Calculated properties

L12 Ni<sub>3</sub>Si by LDA -> DOS near E<sub>F</sub> (about ±0.2 eV) 0.520 states/eV per atom, average electron speed at the Fermi level 1.549 10⁵ m/s
Ir8Ni [I4/mmm], +1% biaxial strain in the (110) plane by PBEsol -> DOS near E<sub>F</sub> (about ±0.2 eV) 1.111 states/eV per atom, total energy per atom referenced to zero strain 5.021 meV atom⁻¹, average in-plane stress (σ<sub>xx</sub> + σ<sub>yy</sub>)/2 (tensile > 0) 5.773 GPa
C<sub>5</sub>H<sub>4</sub>Br<sub>2</sub>OS<sub>2</sub> [C2/c], external pressure of 2 GPa by r2SCAN+D3(BJ) -> largest S–ligand distance in the first coordination shell 1.764 Å, relative volume variation -10.65 %
AgPO3 [R-3] by LDA -> bulk modulus 174 GPa
C<sub>9</sub>H<sub>3</sub>Cl<sub>2</sub>NO<sub>2</sub>S [C2/c], external pressure of 3 GPa by r2SCAN+D4 -> atomic volume 11.2 Å³/atom; vs measured: C9H3Cl2NO2S (C2/c) at ambient pressure: volume 13.11 Å³/atom (120 K, diffraction)
ZrTaV<sub>4</sub> [Cm] by AM05 -> DOS near E<sub>F</sub> (about ±0.4 eV) 1.532 states/eV per atom
ordered In<sub>0.5</sub>Ga<sub>0.5</sub>As [P3m1], using the InGaSb<sub>2</sub> cell parameters by LDA (remark: without LO-TO splitting) -> top zone-centre optical mode 188 cm-1
KHCO<sub>3</sub> [P-1] by TM -> theoretical E<sub>g</sub> (direct) 5.245 eV